Calculations on NiCo₄Ge₂ [No. 166] (-0.75% (0001) biaxial strain) with PBEsol yield a strain normal to the (0001) plane of 0.487 %. With PET-OMat-S (machine-learned potential), we obtain for Sr₂Cu₂Al [No. 166] (+2.4% (0001) biaxial strain) a volume of 30.7 Å³ per atom. Calculations on argyrodite Li₆PO₅Cl with r2SCAN yield a volume of 10.6 Å³ per atom. Calculations on W2B [I4/mcm] (at 3 GPa) with r2SCAN yield a lattice constant a of 5.544 Å, a lattice constant c of 4.748 Å, a density of 17.23 g/cm³, a mean distance to the nearest neighbour of 2.375 Å, a shortest distance from W to its first shell of neighbours of 2.376 Å and a longest distance from W to its first shell of neighbours of 3.030 Å. When W2B (I4/mcm) at ambient pressure is measured, the density is 17.09 g/cm³. When W2B (tetragonal, I4/mcm) at ambient pressure is measured, a = 5.564 Å. With rVV10, we obtain for YbPt [No. 221] a volume of 21.2 Å³ per atom. Experiment gives YbPt (Pnma) a volume of 20.63 Å³/atom (diffraction). Calculations on wurtzite InAs [No. 186] (+3% strain applied along the [0001] axis) with GFN1-xTB (tight binding) yield a volume of 28.4 Å³ per atom. When unstrained InAs (F-43m) is measured, the volume is 27.79 Å³/atom (diffraction). Calculations on CrRhPd6 [P4/mmm] with MACE-MPA-0 (machine-learned potential) yield a volume of 15.1 Å³ per atom. Calculations on MnFeNi4Ga2 [P4/mmm] with LDA yield an orbital moment of the most magnetic element of 0.029 μB, a Poisson's ratio (Hill average) of 0.337, a longitudinal speed of sound in a polycrystal of 5.833 km/s, a transverse speed of sound in a polycrystal of 2.892 km/s and an elastic Debye temperature of 434.3 K. With PBEsol+D3(BJ), we obtain for LaPdSb₂ [No. 129] a formation energy of -0.94 eV per atom. Calculations on MoNi4 [I4/m] (-0.75% uniaxial strain along [110]) with PET-OMat-S (machine-learned potential) yield a volume of 11.6 Å³ per atom. Experiment gives unstrained MoNi4 (I4/m) a volume of 11.66 Å³/atom (diffraction). With r2SCAN, we obtain for Ni₂Cu₃ [No. 71] a longitudinal speed of sound in a polycrystal of 5.459 km/s, a transverse speed of sound in a polycrystal of 2.748 km/s and an elastic Debye temperature of 412.4 K. Calculations on MgCo4In3 [P4/mmm] with MACE-MPA-0 (machine-learned potential) yield a volume of 14.9 Å³ per atom. Calculations on Pd6MnNiS8 [P2/m] (-0.5% uniaxial strain along [100]) with r2SCAN yield a net magnetic moment of 0.25 μB per atom. With AM05, we obtain for LiY₂Cu₂ [No. 127] (under 2 GPa) (remark: doubtful) a density of states within about 0.2 eV of the Fermi level of 0.829 states/eV per atom. With PBEsol, we obtain for CdZnTe2 [R3m] a volume of 30.8 Å³ per atom. Calculations on ordered Al₀.₈In₀.₂P₀.₄Sb₀.₆ [No. 44] with PBEsol yield a mean electron effective mass of 0.39 electron masses. With PET-MAD-S 1.6+D3(BJ) (machine-learned potential), we obtain for ordered Sb₂S₀.₅Se₀.₅Te₂ [No. 8] (remark: without LO-TO splitting) a highest zone-center phonon frequency of 229 cm⁻¹. With WC, we obtain for Au3InBi [P3m1] (+3% biaxial strain in the (0001) plane, other dimensions held) (remark: doubtful) an energy relative to the unstrained cell of 23.99 meV/atom. With r2SCAN, we obtain for FeNbO3 [R-3c] a reflectance at 589 nm of 18.75 %, a refractive index at 589 nm of 1.277, an extinction coefficient at 589 nm of 1.050, a refractive index at 193 nm of 2.092 and an extinction coefficient at 193 nm of 1.026. With revPBE0, we obtain for C10F8 [P21/c] (at 1.5 GPa) a calculated band gap of 4.71 eV. With r2SCAN+rVV10, we obtain for K2CdSiTe4 [Fmm2] (+2.25% biaxial strain in the (010) plane) (remark: doubtful) a mean electron effective mass of 0.61 electron masses. With AM05, we obtain for Pb₃ZrTiSnO₉ [No. 8] (-1% (010) biaxial strain) a hole mass (harmonic mean over directions) of 0.692 m_e. With r2SCAN+D3(BJ), we obtain for ZrVI₆ [No. 162] a lattice constant a of 7.209 Å, a lattice constant c of 6.744 Å, a density of 4.944 g/cm³ and a mean distance to the nearest neighbour of 2.836 Å. With r2SCAN, we obtain for Zr3Pd2Si3 [Cmcm] a volume of 16.9 Å³ per atom.